tetragonal ordered Mg0.5Zn0.5O (P-4m2) | r²SCAN | unit-cell parameter a 3.239 Å | c 4.503 Å | mass per unit volume 4.277 g/cm^3 | ⟨dNN⟩ 1.967 Å | shortest Mg–neighbor distance in the first coordination shell 1.962 Å | longest center-to-vertex distance in the Mg coordination polyhedron 1.962 Å
CuAu-ordered CuAlS2 | N12-SX | theoretical band gap 2.94 eV; vs experiment: CuAlS2 (I-42d): band gap = 3.4 eV
L12 Pt3Sn | r²SCAN | formation energy -0.39 eV/atom; vs experiment: formation enthalpy = -200 kJ/mol (give or take 0.022, at 298 K, by direct calorimetry)
triclinic Hg2SiSe3S (P1) | PBEsol+D3(BJ) (remark: doubtful: it includes the strain energy of another functional's geometry) | excess enthalpy over a mechanical mixture of I-4 Hg2SiS4 and I-4 Hg2SiSe4 2.138 meV atom⁻¹
orthorhombic zirconium niobium molybdenum nitride (Zr2NbMoN4) (Pmm2) | PBEsol+DMFT | largest screened d-shell local moment in the paramagnetic phase 0.162 μ_B | largest instantaneous d-shell magnetic moment 1.646 μ_B | mass enhancement factor 1.100
tetragonal molybdenum oxide (MoO3) (P-421m) | AM05 | average volume per atom 14.1 Å^3/atom; vs experiment: MoO3 (Pnma): volume = 12.69 Å³/atom (diffraction)
monoclinic aluminum telluride (Al2Te5) (Cc), on the lattice of In2Te5 | BEEF-vdW | theoretical minimum direct band gap 0.981 eV
rhombohedral ordered TiPtGe0.5Si0.5 (R3m), -3% biaxial strain in the (0001) plane | DSH+SOC | theoretical minimum direct band gap 1.938 eV
rhombohedral ordered Ga0.25Al0.75As0.75Sb0.25 (R3m) | r²SCAN (remark: without LO-TO splitting) | ω_max(Γ) 378 1/cm
Fe3Ge (Fm-3m) | r²SCAN (remark: doubtful) | electronic density of states near the Fermi level (within about 0.2 eV) 0.789 states/eV per atom | maximum local spin moment 2.709 μ_B; vs experiment: Fe3Ge (Pm-3m): ordered moment = 2.2 μB (for Fe, by magnetisation measurements)
orthorhombic strontium nitride (SrN6) (Fddd), at 2.5 GPa | r²SCAN | theoretical band gap 4.14 eV
hexagonal scandium molybdenum carbide (ScMoC2) (P63/mmc) | GGA-PBEsol | bulk modulus B0 258 GPa
MgBe3Se4 (P-43m) | GGA-PBEsol | average volume per atom 19.1 Å^3/atom
trigonal ordered Hf0.5Zr0.5STe (P3m1) | rVV10 | bulk modulus B0 32 GPa
tetragonal Zr2MoRh intermetallic (P4/mmm), on the lattice of Zr2MoAg | r²SCAN | electronic density of states near the Fermi level (within about 0.2 eV) 0.846 states/eV per atom | mean carrier speed at the Fermi energy 3.264 10⁵ m/s | directionally averaged bare plasma frequency 4.178 eV | bare in-plane plasma frequency ωp,ab 4.249 eV | intraband plasma frequency ωp (E ∥ c) 4.034 eV | (ρλ)_avg over directions 12.51 10⁻¹⁶ Ω m²
rhombohedral Zn7Se3Te4 (R3m) | GGA-PBEsol | average volume per atom 25.5 Å^3/atom
MoIrPt (I4mm) | GGA-PBEsol | electronic density of states near the Fermi level (within about 0.2 eV) 0.741 states/eV per atom | mean carrier speed at the Fermi energy 5.075 10⁵ m/s | arithmetic mean of the Voigt and Reuss shear moduli 153.2 GPa | Young's modulus (Voigt–Reuss–Hill average) 394.1 GPa | single-crystal elastic constant C11 567.1 GPa | single-crystal elastic constant C12 108.3 GPa
SrPbHg2O2S2 (P3m1) | rVV10 | formation energy -1.09 eV/atom
tetragonal MgSc2Ga intermetallic (P4/mmm) | GGA-PBEsol | single-crystal elastic constant C13 63.53 GPa | single-crystal elastic constant C33 74.21 GPa | single-crystal elastic constant C44 71.36 GPa | directionally averaged bare plasma frequency 3.565 eV | bare in-plane plasma frequency ωp,ab 3.462 eV | (ρλ)_avg over directions 14.07 10⁻¹⁶ Ω m²
Mg2SiGeO6 (R3) | rigid-ion Morse (force field) | bulk modulus B0 194 GPa
tetragonal BaSO4 (I41/amd) | PBEsol+D3 | theoretical band gap 5.35 eV
RbCdSbF6 (P312) | HSE06+BSE | ground-state direct-exciton binding energy 1.763 eV | optical gap (lowest bright exciton) 3.321 eV | refractive index at λ = 589 nm from the Bethe–Salpeter equation 1.786
rhombohedral Mn (R-3m), at 10 GPa | HSE | softest optical mode frequency at q = 0 (negative if unstable) 43.14 1/cm
trigonal calcium magnesium palladium silicide (CaMgPd2Si2) (P-3m1), on the lattice of CaMgPd2Ga2 | WC | theoretical band gap 0.00 eV